HSE06 with spin-orbit coupling predicts that C (Fd-3m) (r²SCAN-relaxed geometry) has a calculated band gap Eg of 5.30 eV. When it is measured, the band gap is 5.5 eV (diamond, bulk).
vdW-DF-cx gives C40 NbSi2 a formation energy from the elements of -0.61 eV per atom. When it is measured, the formation enthalpy is -32.1 kcal/mol (298 K).
r²SCAN+rVV10 gives γ-CuBr (F-43m) a long-wavelength transverse optical (TO) phonon frequency of 141 cm-1. In experiments on it, the zone-centre TO phonon is 135 cm⁻¹ (zincblende, 40 K).
vdW-DF-cx gives HgF (I4/mmm) a calculated minimum direct band gap of 2.56 eV.
OFR2 predicts that orthorhombic Ru2Si3 has a unit-cell parameter a of 11.072 Å, a unit cell dimension b of 8.942 Å and a lattice parameter c of 5.531 Å. In the lab, it shows a = 10.991, b = 8.905, c = 5.495 Å (diffraction, on the paper's own axes).
G0W0 and the Wannier-Mott model, for the lowest exciton, which may be dark or indirect gives alpha-NaFeO2-type KBiSe2 (r2SCAN+rVV10 optimized structure) (remark: estimated for the indirect exciton, with the direct one at 2.26 eV, and with the binding by the Wannier–Mott model) a calculated optical band gap of 1.89 eV. In experiments on KBiSe2 (R-3m), the band gap is 1.09 eV (powder, diffuse reflectance).
PBE gives Li(H2SeO3)(HSeO3) (Pc) a V/N of 11.9 Å³/atom. Experimentally, it has a volume of 10.77 Å³/atom (diffraction).
vdW-DF2 predicts that sylvanite (AgAuTe4) has a formation energy from the elements of -0.07 eV per atom.
RPBE gives CrF2 (P2_1/c) a Cr spin moment of 3.03 μB. Experimentally, it has an ordered moment of 3.96 μB (distorted rutile, for Cr).
PBE predicts that BaLa2In2S7 (Pbam) has a unit-cell parameter a of 11.720 Å, a unit cell dimension b of 12.535 Å and a lattice parameter c of 4.095 Å.
vdW-DF2 gives Re3B (Cmcm) a unit-cell parameter a of 2.955 Å, a unit cell dimension b of 9.574 Å and a lattice parameter c of 7.518 Å. Experimentally, it has a = 2.89, b = 9.313, c = 7.258 Å (diffraction, on the paper's own axes).
r²SCAN+rVV10 predicts that Pt5Se4 (P21/c) has a formation energy from the elements of -0.36 eV per atom. When it is measured, the formation enthalpy is -265.4 kJ/mol (298 K).
PBE+D3 predicts that perovskite KZnF3 has a compression modulus of 74 GPa. When it is measured, the bulk modulus is 79.97 GPa (perovskite, 295 K, adiabatic, ultrasonic pulse).
revPBE+D3 gives rock-salt VN a shear modulus (isotropic average) of 175 GPa, an E_iso of 449 GPa, an orientation-averaged Poisson's ratio of 0.283, an elastic constant C11 of 713 GPa, an elastic constant C12 of 160 GPa and an elastic constant C13 of 160 GPa. Experiment gives it a shear modulus of 159 GPa (isotropic average) and a Young's modulus of 380 GPa (cubic, 298 K). Experiment gives VN (Fm-3m) a Poisson's ratio of 0.256 (film, VRH average of measured elastic constants). Experiment gives VN (cubic, Fm-3m) a C11 of 530 GPa (epitaxial single-crystal film on MgO(001), 1.2 um thick, SAW velocity directional variation) and a C12 of 142 GPa (epitaxial single-crystal film on MgO(001), 2.6 um thick, SAW velocity directional variation).
r²SCANh predicts that MnPSe3 (R-3) has a Mn spin moment of 4.49 μB. Measurements on MnPSe3 (R-3) find an ordered moment of 4.666 μB (layered rhombohedral, powder, for Mn, 15 K, neutron magnetic PDF).
PET-MAD (a learned potential that was trained on r²SCAN), at its own relaxed structure and not DFT's predicts that rock-salt LaN (Fm-3m) has a formation energy from the elements of -1.62 eV per atom. As measured, LaN (Fm-3m) has a formation enthalpy of -72 kcal/mol, or -1.56 eV/atom (NaCl type).